Simulation summary

Within PBEsol, rhombohedral In2Al5As4Bi3 in R3m (+1.6% axial strain along [1-100] at fixed cross-section) is found to have an E(ε) − E(0) of 2.014 meV atom⁻¹ and a uniaxial normal stress (compression negative) of 1.415 GPa.
rhombohedral Ge5S2Se2Te in R3m was studied in HSE06, where its enthalpy of formation equals -0.13 eV per atom.
orthorhombic HgMn3STe3 in Amm2 was studied in r²SCAN (remark: not the ground state), where its calculated energy gap equals 0.00 eV.
CuAu-ordered CuAlSe2 (under uniaxial strain of +1.6% in the [110] direction) was studied in LDA, where its volume per atom equals 20.2 Å³/atom. Experiment gives unstrained CuAlSe2 (I-42d) a volume of 21.54 Å³/atom (diffraction).
Within HSE06+D3(BJ), Ca2PbBr6 in C2/m (remark: without LO-TO splitting) is found to have a highest optical phonon frequency at Γ of 234 1/cm.
Within PBEsol, cubic Ba2ScSbO6 in Fm-3m is found to have a bulk elastic modulus of 153 GPa.
Within HSE06, W6ZnSi in Pm-3 is found to have a density of states within about 0.2 eV of the Fermi energy of 0.314 states/eV per atom.
hexagonal TaPtGa in P63/mmc was studied in MS0, where its density of states within about 0.2 eV of the Fermi energy equals 0.626 states/eV per atom.
trigonal NiAuAl2 in P3m1 was studied in SevenNet-l3i5 (machine-learned potential), where its G_Hill equals 21.03 GPa, its Young's modulus (Voigt–Reuss–Hill average) equals 59.85 GPa, its elastic stiffness constant C11 equals 140.8 GPa, its elastic stiffness constant C12 equals 114.2 GPa, its elastic stiffness constant C13 equals 110.6 GPa and its elastic stiffness constant C33 equals 243.6 GPa.
orthorhombic SrInAlTeSe3 in Aem2 was studied in r²SCAN, where its enthalpy of formation equals -1.24 eV per atom.
rhombohedral Zr2Ir3Cd2 in R-3m (under uniaxial strain of -2.4% in the [1-100] direction) was studied in PBEsol, where its calculated energy gap equals 0.00 eV.
Pt2ZnGa2 in P-3m1 was studied in TM, where its density of states within about 0.2 eV of the Fermi energy equals 0.288 states/eV per atom.